Calculated properties

Crystal, Symmetry, Case, Method, Result, expt.
CoAlGeO5, P-1, "(0 0 1) slab, no spin", r2SCAN, surface energy γ 1.8 J m⁻², -
Li4Al4AsSe6Br, F-43m, -, r²SCAN+rVV10, E_form -1.2 eV per atom, -
Ni2Ge2P, P21/m, -, PBEsol, E_form -0.3 eV per atom, -
Y4Zr3Ta4C8, C2/m, -, r2SCAN, magnetic moment 0.0 μB/atom, -
Ba2NbO4, I4/mmm, -, r2SCAN, E_form -3.0 eV per atom, -
Ca15Mg6Sb4As2S12, C2/m, (0 0 1) slab, r²SCAN+rVV10, IP 3.7 eV, -
CaB2O4, I422, -, r2SCAN, average volume per atom 12 Å^3/atom, CaB2O4 (Pccn): volume = 10.35 Å³/atom (diffraction)
KZr10O2N9, P-3m1, -, r2SCAN, elongation of the equilibrium crystal shape 1, -